PBEsol+DMFT run on RuAl₂ in Fddd finished: largest long-lived d-shell local moment in the paramagnetic state = 0.024 Bohr magnetons, max. instantaneous d moment = 1.404 Bohr magnetons
DFT (PBEsol) run on Al₆P₅Sb in P3m1, selenium-for-phosphorus substitution (site 5 of 5), site fraction 1/15 finished: density of states N(E) averaged over approximately EF ± 0.4 eV = 0.119 states/eV per atom
HSE06 hybrid DFT run on MoIr2 in I41/amd, (001) surface, 11.5 Å film finished: work function Φ = 5.15 eV
DFT-LDA run on FeCo2AlC in P2/m, Mn substituting for Fe, 1 in 6 (remark: doubtful: it includes the strain energy of another functional's geometry) finished: substitutional energy = 0.16 eV
SevenNet-0 (machine-learned potential) run on NaCl-type plutonium phosphide finished: volume = 22.8 Å^3/atom; vs measured: volume = 22.71 Å³/atom (diffraction)
HSE06 hybrid DFT run on ScHf₂Zn₉(100) slab in C2/m, film 8.4 angstroms in thickness (remark: doubtful: it includes the strain energy of another functional's geometry) finished: specific surface energy = 1.49 J/m2
BEEF-vdW run on Ti₅VRh₆(001) slab in Immm, film 12.1 angstroms in thickness finished: density of states N(E) averaged over approximately EF ± 0.2 eV = 0.922 states/eV per atom
HSE06 hybrid DFT run on TiAu, thin (100)-oriented layer, t ≈ 14 Å, outermost Au atoms replaced with Cu (remark: doubtful) finished: work function Φ = 3.95 eV